Within SevenNet-l3i5 (machine-learned potential), Pb2Pt (space group P31m) is found to have a bulk modulus of 26 GPa. Within MACE-MPA-0 (machine-learned potential), Ag3SbO3 (space group R3c) is found to have a bulk modulus of 55 GPa. CaMg2Sb2 (space group P-3m1) (on the lattice of CaMg2Bi2) was studied in DFT-PBEsol, where its bulk modulus equals 34 GPa. HfBe5 (space group P6/mmm) was studied in PET-OMAD-S (machine-learned potential), where its bulk modulus equals 118 GPa. RhCuAl4 (space group P4/mmm) was studied in MACE-MPA-0 (machine-learned potential), where its bulk modulus equals 111 GPa. Within PET-OMat-S (machine-learned potential), Tl3In3LuMg (space group P-4m2) is found to have a bulk modulus of 39 GPa. Nb3TaSi2C6 (space group P3m1) was studied in PET-OMAD-S (machine-learned potential), where its bulk modulus equals 202 GPa. Within SevenNet-0+D3(BJ) (machine-learned potential), wurtzite CdSe (space group P63mc) is found to have a bulk modulus of 51 GPa. When CdSe (P63mc) is measured, the bulk modulus is 53 GPa. Within optB86b-vdW, L12 FeNi3 is found to have a bulk modulus of 209 GPa. Within PET-OMat-S (machine-learned potential), PbSi5N8 (space group Pm) is found to have a bulk modulus of 149 GPa. SnGeO4 (space group Cmmm) was studied in rigid-ion Morse (force field), where its bulk modulus equals 247 GPa. Within rigid-ion Morse (force field), TiSiO4 (space group Pmma) is found to have a bulk modulus of 109 GPa. ZrSe2 (space group I41/amd) was studied in rVV10, where its bulk modulus equals 45 GPa. TiPbO3 (space group Pm-3m) (at 20 GPa) was studied in CHGNet 0.3.0 (machine-learned potential), where its bulk modulus equals 256 GPa. In the lab, TiPbO3 (tetragonal perovskite, P4mm) at ambient pressure shows a bulk modulus of 85.7 GPa (X-ray diffraction). In2SeS (space group R3m) was studied in DFT (LDA), where its bulk modulus equals 38 GPa. Ag2Cs2Br3Cl3 (space group Fmm2) was studied in PET-OMAD-S (machine-learned potential), where its bulk modulus equals 19 GPa. L12 Pt3Cd (on the lattice of MnPt3) was studied in r2SCAN+rVV10, where its bulk modulus equals 325 GPa. Ti2SnO6 (space group C222) was studied in rigid-ion Morse (force field), where its bulk modulus equals 83 GPa. Within DFT (LDA), NiGe (space group Pm-3m) is found to have a bulk modulus of 167 GPa. Within MACE-MPA-0+D3(BJ) (machine-learned potential), W2S3Te (space group Imm2) is found to have a bulk modulus of 58 GPa. Within PET-MAD-S 1.6 (machine-learned potential), In3NPAs (space group P3m1) is found to have a bulk modulus of 75 GPa. L12-ordered AuFe3 was studied in DFT-PBEsol, where its bulk modulus equals 186 GPa. Within SevenNet-0 (machine-learned potential), Bi2VMn (space group P-3m1) is found to have a bulk modulus of 56 GPa. W2GeSi3 (space group Cmmm) was studied in PET-OMAD-S (machine-learned potential), where its bulk modulus equals 208 GPa. BiLiCs2I6 (space group P4/mmm) was studied in PET-OMat-S (machine-learned potential), where its bulk modulus equals 11 GPa. Sc2LuAlO6 (space group P-6m2) was studied in SevenNet-0 (machine-learned potential), where its bulk modulus equals 166 GPa. GeSi3 (space group P-4m2) was studied in DFT-PBEsol, where its bulk modulus equals 83 GPa. HScO2 (space group Pa-3) was studied in PET-OMat-S+D3(BJ) (machine-learned potential), where its bulk modulus equals 172 GPa. Experimentally, HScO2 (Pnma) has a bulk modulus of 101 GPa (powder, in situ X-ray diffraction to 4.12 GPa). AlGa2ScO6 (space group R3) (on the lattice of ScIn2AlO6) was studied in SevenNet-l3i5 (machine-learned potential), where its bulk modulus equals 113 GPa. Within rVV10, 6H-CdI2 (space group P3m1) is found to have a bulk modulus of 20 GPa. As measured, CdI2 (CdI2 type, P-3m1) has a bulk modulus of 18.04 GPa (298 K, isothermal, Hill average from single-crystal constants, Brillouin scattering). Within PET-OMat-S (machine-learned potential), TiH2 (space group Fm-3m) (on the lattice of ZrH2) is found to have a bulk modulus of 47 GPa. Experimentally, TiH2 (I4/mmm) has a bulk modulus of 142 GPa (powder, synchrotron X-ray diffraction to 90 GPa). Within DFT-PBEsol, CaF2 (space group Fm-3m) is found to have a bulk modulus of 84 GPa. Experimentally, it has a bulk modulus of 82.71 GPa (single crystal).